First-principles data

## ordered K0.25Rb0.75AgSe [I4mm]
r²SCAN results
volume: 28 Å³/atom

## VTiSn2C4 [P3m1], on the lattice of HfTiSn2C4
PET-OMat-S (machine-learned potential) results
remark: without LO-TO splitting
top optical phonon: 597 cm-1

## Lu2BiPO8 [C2]
r2SCAN+rVV10 results
energy of formation: -2.7 eV/atom

## MgAgSb [F-43m]
GGA-PBEsol results
energy of formation: -0.3 eV/atom

## TiMo2Ru [Immm]
r²SCAN results
electron-phonon coupling constant λ: 0.432
electrons' mean free path at 300 K: 8.968 nm

## NbCuNi6 [Cmmm]
r²SCAN results
volume: 11 Å³/atom

## zinc silicon nitride [R3m], under 2.5 GPa
r²SCAN results
volume: 10 Å³/atom

## manganese diantimonide [Pnnm]
PBEsol+DMFT results
largest lasting moment of a d shell in the paramagnet: 1.825 μB
largest instantaneous moment of a d shell: 2.508 μB
mass enhancement of the quasiparticles: 3.781

## GaAl2BSb4 [P3m1]
HSE results
remark: doubtful: it includes the strain energy of another functional's geometry
energy of formation: 0.0 eV/atom

## D019 Fe3Ga, ε_biax = +1.6% in the (10-10) plane, all other strains zero
PET-OMat-S (machine-learned potential) results
energy relative to the unstrained cell: 5.086 meV/atom
mean in-plane stress, positive in tension: 4.073 GPa

## MgIr3 [Imm2], at 12 GPa
r²SCAN results
density of states within about 0.2 eV of the Fermi level: 0.413 states/eV per atom
mean Fermi velocity: 6.168 10⁵ m/s

## Al6N2P2SbAs [P1]
r²SCAN results
remark: without LO-TO splitting
top optical phonon: 673 cm-1

## SiC [P3m1], +3% biaxial strain in the (11-20) plane
r²SCAN results
remark: without LO-TO splitting
top optical phonon: 879 cm-1
experiment: unstrained SiC (3C (zinc blende), F-43m): highest zone-centre phonon = 797.5 cm⁻¹ (292 K, FTIR reflectance)

## K2PtS2 [Immm], ε_biax = +3% in the (010) plane, all other strains zero
r²SCAN results
lowest optical phonon at the zone centre (negative if imaginary): 79.03 cm⁻¹
mean electronic relative permittivity: 4.969
long-wavelength refractive index (mean over directions): 2.229

## Zn2Si [P-3m1], in the unit cell of Zn2Ga
GGA-PBEsol results
density of states within about 0.2 eV of the Fermi level: 0.321 states/eV per atom
mean Fermi velocity: 11.81 10⁵ m/s
Drude plasma energy (mean over directions): 10.55 eV
Drude plasma energy (in the basal plane): 11.05 eV
Drude plasma energy (along c): 9.458 eV
resistivity times mean free path, ρλ (mean over directions): 6.476 10⁻¹⁶ Ω m²

## CaSrZnN2 [I4mm]
GGA-PBEsol results
theoretical band gap: 0.8 eV

## Nb2Co [I4/mcm]
WC results
density of states within about 0.2 eV of the Fermi level: 0.921 states/eV per atom

## ordered Ba0.75Ca0.25 [Fm-3m]
HSE results
energy of formation: 0.0 eV/atom

## Ca4Ni [Pm-3m]
HSE results
volume: 35 Å³/atom

## Hf2SnSb3 [P-4m2], +0.75% biaxial strain parallel to (100)
PET-OMAD-S (machine-learned potential) results
remark: without LO-TO splitting
top optical phonon: 197 cm-1

## Ca4SnPbTe6 [C2/m]
optPBE-vdW results
remark: doubtful
mean electron mass: 0.15 m_e

## ordered In0.75Al0.25As0.5Sb0.25P0.25 [Cm]
PBEsol+D3(BJ) results
energy of mixing from In3AlAs2Sb2 and In3AlAs2P2 in the Cmm2 structure: 14.23 meV/atom

## Ta2W3C5 [Amm2]
HSEsol+SOC results
density of states within about 0.2 eV of the Fermi level: 0.393 states/eV per atom

## ordered HgS0.5Se0.25Te0.25 [C2/m], in the unit cell of Pb4S2SeTe
r²SCAN results
remark: doubtful: a control may not isolate what it is meant to, or may not be quite as described
density of states within about 0.2 eV of the Fermi level: 0.249 states/eV per atom